Within DFT-HSE06, Mg2Cd3Se3Te2 (R3m) (-1.2% uniaxial strain along [0001]) is found to have a lattice constant a of 4.438 angstrom, a c-axis length of 53.38 angstrom, a crystal density of 4.804 g/cm³, a mean NN distance of 2.655 angstrom, a minimum distance from Te to its nearest neighbors of 2.748 angstrom and a longest center-to-vertex distance in the Te coordination polyhedron of 2.820 angstrom. Within DFT-r2SCAN, Cl5 Fr2 O1 W1 (I4mm) is found to have an average volume per atom of 31.4 A^3/atom. Nb2Ni (I4/mcm) was studied in SevenNet-0 (machine-learned potential) (remark: without LO-TO splitting), where its highest-frequency Γ mode without LO–TO splitting equals 282 cm^-1. Within rev-vdW-DF2, In1 O4 Os1 (P2_1/c) is found to have a total magnetic moment per atom of 0.07 Bohr magnetons per atom. Within DFT (LDA), Ge1 S4 Sr1 Zn1 (I-4) is found to have an average volume per atom of 22.3 A^3/atom. Cr3 N1 (P6_322) (-1.5% biaxial strain in the (0001) plane) was studied in DFT-HSE06, where its average volume per atom equals 9.5 A^3/atom. Within PET-OMat-S (machine-learned potential), Ba1 Cu3 Pd2 (P6/mmm) is found to have a formation enthalpy of -0.23 eV atom⁻¹. Within DFT (LDA), As1 Pt1 Sr1 (P6_3/mmc) is found to have a formation enthalpy of -1.02 eV atom⁻¹. Within WC, Au (gold) (+3% uniaxial strain along [001]) is found to have an average volume per atom of 17.2 A^3/atom. In the lab, unstrained Au (Fm-3m) shows a volume of 16.88 Å³/atom (293 K, diffraction). Within DFT-r2SCAN, O4 P1 W1 (Amm2) (remark: doubtful: two programs disagree under PBEsol) is found to have a lattice constant a of 6.490 angstrom. Al1 As3 Ga3 P1 (Pmm2) (+1.5% biaxial strain in the (001) plane) was studied in DFT (LDA), where its calculated minimum direct band gap equals 0.878 eV. Within DFT-r2SCAN, Al2 Ba3 Mo1 O9 (P-3m1) (at 2 GPa) (remark: without LO-TO splitting) is found to have a highest-frequency Γ mode without LO–TO splitting of 756 cm^-1.